First-principles data

## hexagonal MgZnGeSb2 [P-6m2]
r2SCAN results
lattice constant a: 4.250 Å
lattice constant c: 16.89 Å
density: 5.102 g/cm³
mean distance to the nearest neighbour: 2.659 Å
shortest distance from Zn to its first shell of neighbours: 2.487 Å
longest distance from Zn to its first shell of neighbours: 2.648 Å

## NiSe, freestanding sheet
SevenNet-l3i5 (machine-learned potential) results
energy of formation: -0.20 eV per atom

## tetragonal K3TaO8 [I-42m], under biaxial strain of +0.75% in the (001) plane
PBEsol results
mean electron mass: 1.46 electron masses

## tetragonal Ba2CoMoO6 [P4/mmm]
MACE-MPA-0 (machine-learned potential) results
elastic constant C44: 52.00 GPa

## Sc4CN3 [Pm-3m]
TPSS results
volume: 11.8 Å³ per atom

## Ca2NiWO6 [I4/m]
mBJ results
mean electron mass: 1.39 electron masses

## cubic Lu2IrNi [Fm-3m], at the lattice parameters of Dy2IrNi
PBEsol results
mean distance to the nearest neighbour: 2.890 Å
mean distance from the Lu site to its 8 nearest neighbours: 2.890 Å

## orthorhombic MgPb2S2Se [Immm]
revPBE results
volume: 25.5 Å³ per atom

## SnGeSeTe [Amm2], -2.25% biaxial strain in the (001) plane, other dimensions held
PBEsol results
mean distance to the nearest neighbour: 2.799 Å
shortest distance from Se to its first shell of neighbours: 2.654 Å
longest distance from Se to its first shell of neighbours: 3.115 Å

## Ge2MoCrTe6, freestanding sheet
HSE06 results
largest spin moment on one atom: 3.489 μB

## L10 CuNi [P4/mmm]
PBEsol results
remark: doubtful
density of states within about 0.2 eV of the Fermi level: 1.133 states/eV per atom

## rhombohedral Li2TaNbS6 [R3]
WC results
calculated band gap: 0.82 eV

## Rh [Fm-3m]
PBEsol results
density of states within about 0.2 eV of the Fermi level: 1.267 states/eV per atom
mean Fermi velocity: 6.201 10⁵ m/s
shear modulus (Hill average): 175.9 GPa
Young's modulus (Hill average): 440.8 GPa
elastic constant C11: 472.7 GPa
elastic constant C12: 209.5 GPa
experimental value: shear modulus = 153 GPa, Young's modulus = 379 GPa (293 K, low reliability), C11 = 413 GPa (single crystal), C12 = 193.5 GPa (single crystal, 300 K)

## 19H-SiC [P3m1]
GFN1-xTB (tight binding) results
mean electron mass: 0.62 electron masses
experimental value: SiC (alpha, wurtzite, P63mc): electron mass = 0.6 m_e (300 K)

## fluorite SiO2
PBEsol results
remark: doubtful: it includes the strain energy of another functional's geometry
energy relative to the Pna21 structure: 1145 meV/atom

## trigonal Cu2SSe [P3m1], under biaxial strain of -0.75% in the (0001) plane
LDA results
lattice constant a: 3.757 Å
lattice constant c: 16.71 Å
density: 5.808 g/cm³
mean distance to the nearest neighbour: 2.240 Å
shortest distance from Cu to its first shell of neighbours: 2.190 Å
longest distance from Cu to its first shell of neighbours: 2.334 Å

## orthorhombic Sn3SiO8 [Pmmm]
r2SCAN+rVV10 results
mean electron mass: 0.22 electron masses

## trigonal WNbSe2Te2 [P3m1], +1.6% (0001) biaxial strain, out-of-plane dimension fixed
rev-vdW-DF2 results
energy relative to the unstrained cell: 5.820 meV/atom
mean in-plane stress, positive in tension: 2.542 GPa

## PbO, freestanding sheet
HSE06 results
calculated band gap: 3.36 eV

## hexagonal KHfPBr2 [P-6m2]
PBEsol results
shear modulus (Hill average): 7.44 GPa
Young's modulus (Hill average): 21.05 GPa
elastic constant C11: 59.60 GPa
elastic constant C12: 58.64 GPa
elastic constant C13: 16.98 GPa

## hexagonal W2MoN3 [P-6m2]
LDA results
density of states within about 0.2 eV of the Fermi level: 0.532 states/eV per atom

## CdSnSSe [R3m]
PBEsol results
energy of formation: -0.47 eV per atom

## trigonal InB5As2Sb4 [P3m1]
MACE-MPA-0 (machine-learned potential) results
volume: 19.4 Å³ per atom

## Li4Cr5O12 [P-3]
PBE+U results
lattice constant a: 5.044 Å
lattice constant c: 9.241 Å